Calculated properties

TiPt [P4/nmm] / PBEsol / density of electronic states g(E) within roughly 0.2 eV on either side of the Fermi level 1.106 states/eV per atom / ⟨v_F⟩ 3.204 10⁵ m/s
Co7Ir [P4/mmm] / vdW-DF-C09 / density of electronic states g(E) within roughly 0.2 eV on either side of the Fermi level 1.337 states/eV per atom / spin polarisation near the Fermi level -63.84 % / highest spin magnetic moment among all atomic sites 1.764 μ_B
TaCo [Pm-3m], biaxially strained by -3% in the (001) plane, cell otherwise fixed / r²SCAN+SOC (remark: not the ground state) / density of electronic states g(E) within roughly 0.2 eV on either side of the Fermi level 0.337 states/eV per atom / highest spin magnetic moment among all atomic sites 1.581 μ_B / maximum absolute local orbital moment 0.085 μ_B
ScNbRuIn [P4mm] / LAK / density of electronic states g(E) within roughly 0.2 eV on either side of the Fermi level 0.723 states/eV per atom / ⟨v_F⟩ 2.576 10⁵ m/s
ordered PbCdSe0.5Te1.5 [I4/mmm] / HSE06 / density of electronic states g(E) within roughly 0.2 eV on either side of the Fermi level 0.139 states/eV per atom
ScAg4Sn [F-43m] / LDA (VWN) / density of electronic states g(E) within roughly 0.2 eV on either side of the Fermi level 0.672 states/eV per atom
PtRhNiAl3 [P4mm] / PBEsol / density of electronic states g(E) within roughly 0.2 eV on either side of the Fermi level 0.360 states/eV per atom / G_Hill 63.96 GPa / Young's modulus (Voigt–Reuss–Hill average) 172.9 GPa / c11 248.5 GPa / c12 154.2 GPa / c13 181.3 GPa
BaNdPt4 [F-43m] / PBEsol+SOC / density of electronic states g(E) within roughly 0.2 eV on either side of the Fermi level 1.489 states/eV per atom / highest spin magnetic moment among all atomic sites 3.073 μ_B / maximum absolute local orbital moment 2.337 μ_B
RhFe [I41/amd] / r2SCAN / density of electronic states g(E) within roughly 0.2 eV on either side of the Fermi level 0.843 states/eV per atom / ⟨v_F⟩ 3.138 10⁵ m/s / spin polarisation near the Fermi level -46.07 % / highest spin magnetic moment among all atomic sites 3.225 μ_B; vs experiment: RhFe (CsCl type, Pm-3m): ordered moment = 3.17 μB (for Fe, ferromagnetic state above 320 K, near-equiatomic)
Cs2TlGaCl6 [P4/mmm] / PBEsol / density of electronic states g(E) within roughly 0.2 eV on either side of the Fermi level 0.183 states/eV per atom
dicobalt boride [I4/mcm], uniaxially strained by +0.5% along [110] / optB86b-vdW / density of electronic states g(E) within roughly 0.2 eV on either side of the Fermi level 1.075 states/eV per atom / spin polarisation near the Fermi level -49.34 % / highest spin magnetic moment among all atomic sites 0.888 μ_B; vs experiment: unstrained Co2B (tetragonal CuAl2-type, I4/mcm): ordered moment = 0.8 μB (for Co)
Sr2Pt3AuGa4 [P-4m2], ε_biax = +2% in the (001) plane / LAK / density of electronic states g(E) within roughly 0.2 eV on either side of the Fermi level 0.444 states/eV per atom
Ag3In2 [P-3m1] / HSE06 / density of electronic states g(E) within roughly 0.2 eV on either side of the Fermi level 0.234 states/eV per atom
RhMgIn3 [Pm-3m] / PBEsol / density of electronic states g(E) within roughly 0.2 eV on either side of the Fermi level 0.475 states/eV per atom / G_Hill 15.48 GPa / Young's modulus (Voigt–Reuss–Hill average) 42.69 GPa / c11 151.2 GPa / c12 12.71 GPa / c44 1.45 GPa
InTe2 [P-3m1], -0.5% biaxial strain in the (10-10) plane / PBEsol / density of electronic states g(E) within roughly 0.2 eV on either side of the Fermi level 0.535 states/eV per atom / ⟨v_F⟩ 8.136 10⁵ m/s / strain energy per atom 0.301 meV atom⁻¹ / average in-plane stress (tensile positive) -0.344 GPa
L12 Pt3Ag [Pm-3m], uniaxially strained by +1.5% along [111] / SCAN / density of electronic states g(E) within roughly 0.2 eV on either side of the Fermi level 0.865 states/eV per atom / ⟨v_F⟩ 4.142 10⁵ m/s
NbSn2Se6 [C2/m], at the lattice parameters of NbSn2S6 / r²SCAN+D3(BJ) / density of electronic states g(E) within roughly 0.2 eV on either side of the Fermi level 0.198 states/eV per atom
YbPt5 [P6/mmm], uniaxially strained by +2.4% along [0001] / TPSS (remark: doubtful: the average over energy may be far from the value at the Fermi level itself, and can even change the other way) / density of electronic states g(E) within roughly 0.2 eV on either side of the Fermi level 0.635 states/eV per atom
YPb3 [Pm-3m] / WC (remark: doubtful) / density of electronic states g(E) within roughly 0.2 eV on either side of the Fermi level 0.540 states/eV per atom / ⟨v_F⟩ 6.088 10⁵ m/s
titanium phosphide [Fm-3m] / LDA / density of electronic states g(E) within roughly 0.2 eV on either side of the Fermi level 0.668 states/eV per atom / ⟨v_F⟩ 5.023 10⁵ m/s
Si2C3 [Imma], ε_biax = +0.8% in the (010) plane / MS1 (remark: doubtful: the k-mesh, or the interpolation on it, may be too coarse) / density of electronic states g(E) within roughly 0.2 eV on either side of the Fermi level 0.197 states/eV per atom
1T-Nb2CS2, sheared by +2.25% between the [1-100] and [0001] axes / mBEEF / density of electronic states g(E) within roughly 0.2 eV on either side of the Fermi level 0.293 states/eV per atom
CrPt4 [I4/m] / MS0 (remark: not the ground state) / density of electronic states g(E) within roughly 0.2 eV on either side of the Fermi level 1.248 states/eV per atom / spin polarisation near the Fermi level 5.95 % / highest spin magnetic moment among all atomic sites 2.484 μ_B
Al3BN3P [Cm] / PBEsol / density of electronic states g(E) within roughly 0.2 eV on either side of the Fermi level 0.045 states/eV per atom
V2Cr2Al5 [Immm] / rVV10 / density of electronic states g(E) within roughly 0.2 eV on either side of the Fermi level 0.815 states/eV per atom / spin polarisation near the Fermi level 1.99 % / highest spin magnetic moment among all atomic sites 1.142 μ_B
Hf2SnSe6 [R-3] / rev-vdW-DF2 / density of electronic states g(E) within roughly 0.2 eV on either side of the Fermi level 0.181 states/eV per atom
La4PTe2Se [P2/m], at the lattice parameters of La4PTe2S / BEEF-vdW / density of electronic states g(E) within roughly 0.2 eV on either side of the Fermi level 0.512 states/eV per atom
CuAuSn6 [R-3] / SG4 / density of electronic states g(E) within roughly 0.2 eV on either side of the Fermi level 0.446 states/eV per atom
Ni7Sn [P-6m2] / r²SCAN+rVV10 / density of electronic states g(E) within roughly 0.2 eV on either side of the Fermi level 1.222 states/eV per atom / spin polarisation near the Fermi level -69.90 % / highest spin magnetic moment among all atomic sites 0.796 μ_B
ZrFe5B2 [Immm], NSP calculation / PBEsol / density of electronic states g(E) within roughly 0.2 eV on either side of the Fermi level 1.587 states/eV per atom / total energy with respect to the ferromagnetically initialised solution 170.2 meV per Fe atom
CoPt5Zn4 [P4/mmm], ε_biax = +1% in the (001) plane / r2SCAN / density of electronic states g(E) within roughly 0.2 eV on either side of the Fermi level 0.322 states/eV per atom / spin polarisation near the Fermi level -32.50 % / highest spin magnetic moment among all atomic sites 2.246 μ_B / strain energy per atom 2.136 meV atom⁻¹ / average in-plane stress (tensile positive) 2.347 GPa
HfTiP [P-62m], uniaxially strained by -1% along [11-20] / PBEsol+SOC / density of electronic states g(E) within roughly 0.2 eV on either side of the Fermi level 0.864 states/eV per atom